Simulation summary

1. PbMg2H6 (P4/mmm): PET-OMAD-S (machine-learned potential) Hill-averaged shear modulus GH 16.30 GPa, polycrystalline Young's modulus (Hill) 43.53 GPa, elastic constant C11 67.74 GPa, elastic constant C12 18.05 GPa, elastic constant C13 40.55 GPa, elastic constant C33 74.07 GPa
2. VPdNi2Ge2 (P4mm), at 5 GPa: HISS cell volume per atom 12.8 Å3/atom
3. TiNbMo2 (Fm-3m): WC+SOC calculated band gap 0.00 eV
4. Sb2Se2Te (R-3m): vdW-DF3-opt1 lowest q = 0 optical phonon frequency ν_opt (minus sign if imaginary) 56.04 cm-1
5. β-cristobalite SiO2 (I-42d), +4.5% biaxial strain in the (110) plane: r²SCAN (remark: without LO-TO splitting) highest-frequency Γ mode without LO–TO splitting 1150 cm-1; vs expt.: unstrained SiO2 (rutile (stishovite), P42/mnm): highest zone-centre phonon 967 cm⁻¹ (Raman scattering)
6. W2TiSiC4 (P3m1), +1% biaxial strain parallel to (0001): r2SCAN+rVV10 density of states within about 0.2 eV of the Fermi energy 0.471 states/eV per atom
7. CuAgSe4O10 (P-1): HSE06+D3(BJ) net spin moment 0.00 μ_B/atom
8. Mg2CdZnO4 (P-42m): PBEsol+U harmonic mean of the directional hole effective masses 0.732 m_e, Hill-averaged shear modulus GH 34.85 GPa, polycrystalline Young's modulus (Hill) 95.34 GPa, elastic constant C11 145.8 GPa, elastic constant C12 109.8 GPa
9. HfPbGe2O8 (Pmmm): r2SCAN+rVV10 E_form -2.06 eV/atom
10. La2SbO2 (I4/mmm): r²SCAN cell volume per atom 23.1 Å3/atom
11. GeSi5C2 (P3m1): LDA cell volume per atom 14.4 Å3/atom
12. Y2NaAgS4 (Pm): GGA-PBEsol E_form -1.59 eV/atom
13. AuGeBi (P3m1): HSE elastic constant C13 53.61 GPa, elastic constant C33 79.83 GPa, elastic constant C44 26.29 GPa, ν_VRH 0.365, vL (polycrystal) 2.303 km s⁻¹, polycrystalline transverse sound velocity 1.061 km s⁻¹
14. Ta4WC2N3 (P3m1): GGA-PBEsol elastic constant C33 865.3 GPa, elastic constant C44 227.3 GPa, ν_VRH 0.228, vL (polycrystal) 6.655 km s⁻¹, polycrystalline transverse sound velocity 3.952 km s⁻¹, Debye temperature derived from elastic moduli 591.3 K
15. InHf2Ti (P4/mmm): PBEsol+DMFT largest screened d-shell local moment in the paramagnetic phase 0.134 Bohr magnetons, maximum equal-time d-shell moment 1.622 Bohr magnetons, mass enhancement factor 1.059
16. Ti2Mn2AlGa3 (I4mm): GGA-PBEsol energy of mixing ΔE_mix (reference states: TiMnAl2 and TiMnGa2, both in space group P4/mmm) -2.886 meV/atom, ν_VRH 0.261, vL (polycrystal) 5.964 km s⁻¹, polycrystalline transverse sound velocity 3.391 km s⁻¹, Debye temperature derived from elastic moduli 466.0 K